First-principles data

HSE06 gives Al1 Mn1 Nb1 (space group P63/mmc) (on the lattice of TiNbAl) a degree of spin polarisation around E_F of 11.35 % and a highest spin moment of any atom of 4.016 μ_B.

HSE06 predicts that AuAlS2 (space group I4/mcm) (remark: without LO-TO splitting) has an ω_max(Γ) of 494 cm-1.

AM05 predicts that C1 Ge3 Pb2 (space group Imm2) (on the lattice of Sn2Ge3C) (remark: doubtful) has a density of electronic states g(E) within roughly 0.2 eV on either side of the Fermi level of 0.197 states/eV per atom.

PET-OMat-S (machine-learned potential) predicts that La2ZnGa (space group P4/mmm) has an atomic volume of 26.8 Å³ per atom.

rVV10 predicts that Br3 I1 O1 Tl1 W1 (space group Cm) has a ΔH_f of -1.14 eV atom⁻¹.

PBEsol predicts that Br2 Cl4 Cs2 Se1 (space group I4/mmm) (-1.5% biaxial strain in the (001) plane) has a minimum optical phonon frequency ω_min at the Γ point (imaginary modes negative) of 38.86 cm-1, a mean clamped-ion dielectric constant of 3.874, a n_avg (long-wavelength limit, mean over directions) of 1.968 and an optical birefringence (extraordinary minus ordinary) of 0.114.

LDA predicts that Cd4 Mg2 Se1 Te5 (space group P3m1) has a ΔH_f of -0.46 eV atom⁻¹.

LDA predicts that TiPdGe (space group F-43m) has an effective mass of electrons of 1.14 m_e.

r2SCAN gives Ru1 Sb1 V1 (space group F-43m) (on the lattice of VFeSb) a theoretical direct gap E_g,dir of 1.432 eV.

r2SCAN+SOC gives Cu1 Nb2 Sb3 (space group P-4m2) a density of electronic states g(E) within roughly 0.2 eV on either side of the Fermi level of 0.541 states/eV per atom.

WC gives Ba2LaTaO6 (space group R-3) (remark: doubtful: it includes the strain energy of another functional's geometry) a ΔH_f of -3.16 eV atom⁻¹.

PET-OMAD-S (machine-learned potential) predicts that wurtzite AlN (space group P63mc) has a C44 of 104.2 GPa, a ν (Hill average) of 0.248, a polycrystalline longitudinal sound velocity of 10.36 km/s, a v_t (polycrystal) of 6.000 km/s and a Debye temperature from elastic constants of 906.4 K. In the lab, it shows a C44 of 125 GPa (wurtzite, 298 K), a Poisson's ratio of 0.24 (ceramic, substrate material), a longitudinal speed of sound of 10.45 km/s (ceramic, sintered, 4-6 um grains, 1-2% voids), a transverse speed of sound of 6333 m/s (wurtzite) and a Debye temperature of 1150 K (298 K).

PET-OMat-S+D3(BJ) (machine-learned potential) predicts that Mg5 Te6 Zn1 (space group P31m) has a Tr(κ_L)/3 at 300 K of 5.568 W/(m K), a lattice thermal conductivity κ_⊥ (normal to c) at 300 K of 5.240 W/(m K), a lattice contribution to the c-axis thermal conductivity at 300 K of 6.223 W/(m K) and a mean κ_lat of the monoisotopic crystal at T = 300 K of 5.697 W/(m K).

PBEsol gives Li1 Na2 Sb1 (space group P63/mmc) an effective mass of electrons of 0.11 m_e.

LDA gives zinc germanium nitride (space group P63/mmc) an atomic volume of 12.5 Å³ per atom. When ZnGeN2 (Pna21) is measured, the volume is 11.40 Å³/atom (diffraction).

PBEsol predicts that Sr1 Zn3 (space group R-3m) has a density of electronic states g(E) within roughly 0.2 eV on either side of the Fermi level of 0.487 states/eV per atom, a ⟨v_F⟩ of 6.638 10⁵ m/s, a Voigt–Reuss–Hill shear modulus of 24.34 GPa, a Hill Young's modulus E_H of 62.34 GPa, a C11 of 118.1 GPa and a C12 of 33.86 GPa.

PBEsol predicts that Ba1 Mg2 S2 Se1 (space group Immm) (+3% uniaxial strain along [001], other dimensions held) has a minimum optical phonon frequency ω_min at the Γ point (imaginary modes negative) of 45.21 cm-1, a mean clamped-ion dielectric constant of 5.511 and a n_avg (long-wavelength limit, mean over directions) of 2.348.

vdW-DF-cx gives Ag2 B1 In1 S4 (space group I-4) an effective mass of electrons of 0.18 m_e.

r2SCAN+rVV10 predicts that VWSe2Te2 (space group P3m1) has an atomic volume of 23.1 Å³ per atom.

RPA@r2SCAN gives Al1 Li1 Pd1 Zr1 (space group F-43m) a ΔH_f of -0.66 eV atom⁻¹.

r2SCAN predicts that Ba1 Sn1 Zn2 (space group R-3m) has a volumetric mass density of 5.880 g/cm3, a ⟨d_NN⟩ of 2.946 Å, a unit-cell edge length a of 4.618 Å, a c of 17.74 Å and a ⟨d_NN⟩ (Zn site, 10-fold coordination) of 3.178 Å.

LDA predicts that N1 O1 Sc2 (space group R-3m) has a density of electronic states g(E) within roughly 0.2 eV on either side of the Fermi level of 0.261 states/eV per atom and a ⟨v_F⟩ of 6.975 10⁵ m/s.

PBEsol gives Pt6 Sn1 Ta1 (space group P4/mmm) a C33 of 332.2 GPa, a C44 of 63.25 GPa, a ν (Hill average) of 0.360, a polycrystalline longitudinal sound velocity of 4.243 km/s, a v_t (polycrystal) of 1.986 km/s and a Debye temperature from elastic constants of 265.3 K.

SOGGA gives Al1 Hg3 Zn2 (space group Cmmm) (remark: doubtful: it relaxed to a cell whose proportions differ from the given one's by over 8%) an atomic volume of 18.7 Å³ per atom.

AM05 gives Co3 Mo1 (space group Pmmn) a density of electronic states g(E) within roughly 0.2 eV on either side of the Fermi level of 0.955 states/eV per atom, a degree of spin polarisation around E_F of -12.02 % and a highest spin moment of any atom of 0.626 μ_B.

HSE06 gives Al1 Cd1 Cu1 S3 (space group Cm) a unit-cell edge length a of 12.87 Å, a b of 3.850 Å, a c of 5.560 Å, a volumetric mass density of 3.991 g/cm3, a ⟨d_NN⟩ of 2.304 Å and a β (conventional cell) of 115.4 °.

SevenNet-l3i5 (machine-learned potential) predicts that Al1 F6 Na1 Rb2 (space group P-3m1) (remark: without LO-TO splitting) has an ω_max(Γ) of 568 cm-1.

PBEsol predicts that Bi1 Cu1 In2 Se2 (space group I-4m2) has a ΔH_f of -0.18 eV atom⁻¹.

r2SCAN gives Cu1 S4 W1 (space group P2/c) (remark: without LO-TO splitting) an ω_max(Γ) of 444 cm-1.

SOGGA gives Al1 N2 Sc1 (space group P4/nmm) (at 4.5 GPa) an atomic volume of 9.7 Å³ per atom.

SevenNet-0 (machine-learned potential) predicts that Al1 C2 Ta1 (space group P4/mmm) has a Voigt–Reuss–Hill shear modulus of 133.3 GPa, a Hill Young's modulus E_H of 332.8 GPa, a C11 of 363.7 GPa, a C12 of 130.1 GPa, a C13 of 133.3 GPa and a C33 of 479.6 GPa.

PET-OMat-S (machine-learned potential) predicts that TiTaWAl (space group P4mm) has an atomic volume of 16.6 Å³ per atom.